Simulation summary

With DFT (r2SCAN), we obtain for orthorhombic HfZrTi<sub>2</sub>O<sub>8</sub> [C222, #21] a calculated band gap of 2.62 eV.

Calculations on tetragonal Ba<sub>2</sub>ScTaO<sub>6</sub> [P4/mmm, #123] (-3.6% equibiaxial strain in (001)) with DFT (r2SCAN) yield a calculated band gap of 1.48 eV. In the lab, unstrained Ba2ScTaO6 (Fm-3m) shows a band gap of 4.66 eV (powder, diffuse reflectance).

Calculations on tetragonal Ba<sub>2</sub>ZrSnO<sub>6</sub> [P4/mmm, #123] (-1.2% equibiaxial strain in (110)) with rigid-ion Morse (force field) yield a volume of 14.2 Å³ per atom.

With DFT (PBE), we obtain for orthorhombic KCuZrS<sub>3</sub> [Cmcm, #63] (+1% equibiaxial strain in (100)) a longest distance from S to its first shell of neighbours of 2.645 Å and a strain normal to the (100) plane of -0.272 %.

With DFT (PBE), we obtain for monoclinic GeSn<sub>2</sub>SiO<sub>8</sub> [C2/m, #12] a calculated band gap of 1.11 eV.

Calculations on hexagonal ordered Hf<sub>0.5</sub>Zr<sub>0.5</sub>N [P-6m2, #187] ((10-10) biaxial strain, ε<sub>∥</sub> = +2.25%, ε<sub>⊥</sub> = 0) with DFT (PBEsol) yield a density of states within about 0.2 eV of the Fermi level of 0.281 states/eV per atom, an energy relative to the unstrained cell of 22.91 meV/atom and a mean in-plane stress, positive in tension of 13.57 GPa.

Calculations on rhombohedral CoAl (cobalt aluminide) [R-3m, #166] with DFT (r2SCAN) yield a net moment of 0.54 μB per atom.

Calculations on tetragonal ordered Cs<sub>0.5</sub>Rb<sub>0.5</sub>H [P4/mmm, #123] with WC yield a hole mass (harmonic mean over directions) of 0.706 m_e.

With BLYP, we obtain for RuNi [R-3m] a density of states within about 0.2 eV of the Fermi level of 1.333 states/eV per atom and a mean Fermi velocity of 3.720 10⁵ m/s.

With DFT (PBE), we obtain for cubic Re<sub>24</sub>Ni<sub>4</sub>Al [I-43m, #217] an energy of formation of 0.01 eV per atom.

Calculations on Sr4Bi3 [I-43d] with DFT (LDA) (remark: doubtful: the average over energy may be far from the value at the Fermi level itself, and can even change the other way) yield a density of states within about 0.4 eV of the Fermi level of 0.530 states/eV per atom.

Calculations on trigonal GaBPSb [P3m1, #156] with GW (G₀W₀@PBE) yield a calculated band gap of 1.23 eV.

With SevenNet-l3i5 (machine-learned potential), we obtain for rhombohedral CsInCl<sub>4</sub> [R-3m, #166] (remark: doubtful: the cell is unstable against strain in DFT) an elastic constant C11 of 13.83 GPa, an elastic constant C12 of 41.31 GPa, an elastic constant C13 of 14.89 GPa, an elastic constant C33 of 23.74 GPa and an elastic constant C44 of 11.92 GPa.

Calculations on orthorhombic NbW<sub>2</sub>MoSe<sub>8</sub> [Pmm2, #25] (-2.25% equibiaxial strain in (010)) with PBE+D3(BJ) yield a volume of 19.4 Å³ per atom.

With DFT (PBE), we obtain for hexagonal NbP (niobium phosphide) [P6<sub>3</sub>mc, #186] a volume of 19.7 Å³ per atom.

Calculations on trigonal ordered W<sub>0.5</sub>Mo<sub>0.5</sub>Al<sub>5</sub> [P312, #149] (at a pressure of 16 GPa) with DFT (PBEsol) yield a density of states within about 0.4 eV of the Fermi level of 0.165 states/eV per atom.

With WC, we obtain for cubic Mg<sub>2</sub>ZnPd [Fm-3m, #225] a density of states within about 0.2 eV of the Fermi level of 0.300 states/eV per atom and a mean Fermi velocity of 11.18 10⁵ m/s.

With DFT (PBEsol), we obtain for monoclinic PtNi<sub>3</sub>Ge<sub>2</sub>Si<sub>2</sub> [Pm, #6] (+1% axial strain along [010] at fixed cross-section) a density of states within about 0.4 eV of the Fermi level of 0.305 states/eV per atom, an energy relative to the unstrained cell of 1.004 meV/atom and a uniaxial stress, positive in tension of 2.202 GPa.

With PET-OMAD-S (machine-learned potential), we obtain for Ge3Si [P3m1] (+1.2% uniaxial strain along [11-20]) a volume of 22.1 Å³ per atom.

With DFT (r2SCAN), we obtain for wolframite-type scandium niobate [P2/c, #13] a mean electron mass of 1.72 electron masses.

Calculations on rhombohedral CdSnO<sub>3</sub> (cadmium metastannate) [R32, #155] (uniaxially strained by +1.5% along [1-100]) with DFT (PBEsol) yield a mean electron mass of 0.15 electron masses.

Calculations on rhombohedral RbLuAsI [R3m, #160] (at a pressure of 4 GPa) with DFT (PBEsol) (remark: without LO-TO splitting) yield a top optical phonon of 187 cm⁻¹.

Calculations on hexagonal ordered Si<sub>0.5</sub>Sn<sub>0.5</sub> [P6<sub>3</sub>mc, #186] with hybrid DFT (HSE06) yield a calculated band gap of 0.66 eV.

Calculations on rhombohedral CoAg<sub>2</sub>Al [R-3m, #166] with DFT (PBEsol) yield a volume of 14.9 Å³ per atom.